DFT results

1. rhombohedral Bi2RuFeO6 (R3), +1% biaxial strain in the (0001) plane: DFT-r2SCAN spin polarization near the Fermi level 2.02 %, maximum atom-resolved spin moment 3.928 μB
2. Al2SeS, freestanding sheet: PET-OMat-S+D3(BJ) (machine-learned potential) enthalpy of formation -0.7 eV atom⁻¹
3. rhombohedral ScVAs2 (R-3m), -1.6% biaxial strain in the (0001) plane: DFT-PBEsol DOS near E_F (about ±0.2 eV) 0.997 states/eV per atom, average band velocity magnitude at E_F 2.027 10⁵ m/s, spin polarization near the Fermi level 67.39 %, maximum atom-resolved spin moment 1.445 μB, elastic strain energy 4.687 meV atom⁻¹, half-trace of the in-plane stress tensor (compression negative) -2.491 GPa
4. monoclinic In5Ga3Te3Se5 (Cm), -3% uniaxial strain along [010], other dimensions held: PBE+D3(BJ) harmonic mean of the directional hole effective masses 0.126 m_0, elastic strain energy 5.914 meV atom⁻¹, tension-positive uniaxial stress -2.144 GPa
5. WMo3Te8 (Imm2): HSEsol calculated E_g (direct) 1.342 eV
6. InGa7Sb8 (P3m1): DFT (LDA) atomic volume 29 Å³ per atom
7. tetragonal ScFeO3 (P4mm): PBE+U (remark: not the ground state) maximum atom-resolved spin moment 4.147 μB; vs measured: ScFeO3 (R3c): ordered moment = 3.71 μB (for Fe, 5 K, neutron powder diffraction)
8. monoclinic Sn2SSeTe2 (C2/m): SevenNet-0 (machine-learned potential) Hill-averaged shear modulus G_H 8.04 GPa, E_VRH 21.44 GPa, Poisson's ratio from the Hill-averaged bulk and shear moduli 0.333, longitudinal wave velocity of the polycrystalline aggregate 2.413 km/s, transverse elastic wave velocity in the polycrystal 1.207 km/s, θ_D from elastic constants 129.3 K